DFT-PBEsol run on alpha-GeTe [R3m], -2.4% biaxial strain in the (10-10) plane, other dimensions held (remark: without LO-TO splitting) finished: highest phonon wavenumber at q = 0 (without LO–TO splitting) = 111 1/cm [experiment: unstrained GeTe (rhombohedral, R3m): highest zone-centre phonon = 123 cm⁻¹ (A1 mode, Raman)]
PBE+D3(BJ) run on barium dioxide (BaO₂) [I4/mmm], lattice fixed to that of SrO₂ (remark: without LO-TO splitting) finished: highest phonon wavenumber at q = 0 (without LO–TO splitting) = 897 1/cm [experiment: unstrained BaO2 (I4/mmm): highest zone-centre phonon = 843 cm⁻¹ (powder, Raman)]
MACE-MPA-0 (machine-learned potential) run on strontium tin arsenide (SrSn₂As₂) [R3̄m], (0001) in-plane biaxial strain of -1.6% (remark: without LO-TO splitting) finished: highest phonon wavenumber at q = 0 (without LO–TO splitting) = 182 1/cm
PET-OMat-S (machine-learned potential) run on Al₂NTe [R3̄m] (remark: without LO-TO splitting) finished: highest phonon wavenumber at q = 0 (without LO–TO splitting) = 333 1/cm
DFT-PBEsol run on calcium lead tin oxide (CaPbSn₂O₆) [Pmm2] (remark: without LO-TO splitting) finished: highest phonon wavenumber at q = 0 (without LO–TO splitting) = 755 1/cm
MEAM (force field) run on Mn-Co-Ni compound MnCo₄Ni₃ [P4̄m2] (remark: without LO-TO splitting) finished: highest phonon wavenumber at q = 0 (without LO–TO splitting) = 300 1/cm
DFT-PBEsol run on InGa2N3 [I-4m2], +2% uniaxial strain along [001], other dimensions held (remark: without LO-TO splitting) finished: highest phonon wavenumber at q = 0 (without LO–TO splitting) = 631 1/cm
DFT-PBEsol run on Li-Cd-Pb compound Li₂CdPb [Fm3̄m] (remark: without LO-TO splitting) finished: highest phonon wavenumber at q = 0 (without LO–TO splitting) = 290 1/cm
DFT (LDA) run on CuAu-ordered In₀.₅Ga₀.₅Sb (remark: without LO-TO splitting) finished: highest phonon wavenumber at q = 0 (without LO–TO splitting) = 205 1/cm
DFT-PBEsol run on magnesium lead nitride (MgPbN₂) [P3m1], pressure: 12 GPa (remark: without LO-TO splitting) finished: highest phonon wavenumber at q = 0 (without LO–TO splitting) = 621 1/cm
DFT-PBEsol run on calcium tin lead chloride (CaSnPbCl₆) [P312] (remark: without LO-TO splitting) finished: highest phonon wavenumber at q = 0 (without LO–TO splitting) = 234 1/cm
PBE+D3(BJ) run on HfPtS2Se2 [Pm], -3% uniaxial strain along [010] (remark: without LO-TO splitting) finished: highest phonon wavenumber at q = 0 (without LO–TO splitting) = 338 1/cm